Calculated properties

Formula  Symmetry  Case  Method  Mean atomic volume [Å^3/atom]  measured
Nb5Mo  P4/mmm  -  AM05  17.0  -
hexagonal HfZrVN3  P6_3mc  -  DFT (PBEsol)  10.5  -
Sc2PdAg  P4/mmm  -  hybrid DFT (HSE06)  19.1  -
Sc2InGaO6  P-3m1  at 1.5 GPa  hybrid DFT (HSE06)  12.0  -
trigonal NaAgTiF6  P312  -  DFT-LDA  13.5  -
monoclinic Sn2Si  C2/m  -  r2SCAN+SOC  29.4  -
CdSiP2 chalcopyrite  -  -  PET-OMat-S (machine-learned potential)  21.7  -
AgAlB4  Immm  -  SevenNet-l3i5 (machine-learned potential)  9.9  -
rhombohedral Ba2RhCu2  R-3m  -  DFT (r2SCAN)  30.9  -
triclinic Zn2Hg4Se3S3  P1  -  DFT (r2SCAN)  25.2  -
HfTi2Rh2NiAl3  Amm2  -  AM05  15.0  -
orthorhombic SnTe  Pnma  -  DFT (r2SCAN)  33.1  SnTe (Fm-3m): volume = 31.55 Å³/atom (diffraction)
trigonal W2Ta2S7Se  P3m1  -  HSE06+D3(BJ)  17.8  -
hexagonal AuZn5  P-62m  P = 7.5 GPa  TM  13.4  -
VTaP2  P-3m1  -  hybrid DFT (HSE06)  14.3  -
GaSb-I  -  P = 1.5 GPa  hybrid DFT (HSE06)  28.1  -
tetragonal SrFeRhP2  I-4m2  -  hybrid DFT (HSE06)  17.2  -
AlSe  Pnnm  -  DFT-LDA  25.3  -
Ta3Co4Rh  Cmmm  -  r2SCAN+rVV10  13.2  -
tetragonal InAlSb2  P-4m2  -  PET-OMat-S (machine-learned potential)  33.2  -
Nb3Mo5  Fmmm  -  DFT (PBEsol)  16.0  -
Nb2CuSi2  Immm  -  MS-PBEl  14.5  -
ZrPtNi4  F-43m  at 7.5 GPa  HSE03  12.2  -
Cu2FeI4  I-42m  -  DFT (r2SCAN)  31.6  -
orthorhombic ScAsO4  Cmmm  -  DFT (PBEsol)  10.6  -
monoclinic SbSe2  C2/m  -  rev-vdW-DF2  29.1  -
tetragonal Au2InSi3  P-4m2  -  optB88-vdW  20.3  -
tetragonal ScAlN2  P4/mmm  P = 4.5 GPa  sX-LDA  9.5  -
trigonal BaHfV2O8  P-3m1  (10-10) biaxial strain, ε = +2%  DFT (PBEsol)  16.7  -
ilmenite-type MnNiO3  R-3  -3% biaxial strain in the (0001) plane  hybrid DFT (HSE06)  9.0  -
tetragonal Ba2PbSrO4  P4/mmm  -  WC  19.1  -
tetragonal Mo5W3  P4/mmm  -  HSE12  15.5  -